According to DFT-LDA, monoclinic Sn3S2Se4 in C2/m (C2/m ordered phase, 33% dissimilar pairs) (remark: doubtful: it includes the strain energy of another functional's geometry) has a relative energy taking the C2/m atomic ordering with 56% unlike-species pairs as zero of -1.098 meV per atom.

As measured, unstrained Cu2O (Pn-3m) has a highest zone-centre phonon of 79 meV, or 637 cm⁻¹ (Γ4- (Γ15-) mode). According to DFT (PBEsol), cubic Cu2O (dicopper oxide) in Pn-3m ([111] axis strained by +3%, remaining dimensions unchanged) (remark: without LO-TO splitting) has a highest optical phonon frequency at Γ of 625 1/cm.

Measurements on Si (Fd-3m) find a shear modulus of 68.1 GPa (isotropic-solid value), a Young's modulus of 160 GPa (roughly), a microindentation hardness of 1150 kgf/mm², or 11.28 GPa and a longitudinal speed of sound of 9.1 km/s. Measurements on Si (diamond cubic, Fd-3m) find a Poisson's ratio of 0.28 (300 K, (100) orientation). According to EDIP (force field), cubic Si (elemental silicon) in Ia-3 has a G_VRH of 14.02 GPa, a modulus of elasticity (Hill average) of 40.50 GPa, an energy relative to the diamond cubic phase of 224.4 meV per atom, a ν_VRH of 0.445, a Vickers hardness HV from an empirical formula of 2.117 GPa and a polycrystalline P-wave velocity of 7.502 km s⁻¹.

At the DFT (PBEsol) level, orthorhombic AuAg2Sn intermetallic in Pmm2 shows a lattice parameter along the a axis of 3.014 Å, a lattice parameter b of 9.360 Å, a length of lattice vector c of 5.336 Å, a volumetric mass density of 11.73 g/cm^3, a mean nearest-neighbor separation of 2.872 Å and a min. Au–1NN distance of 2.833 Å.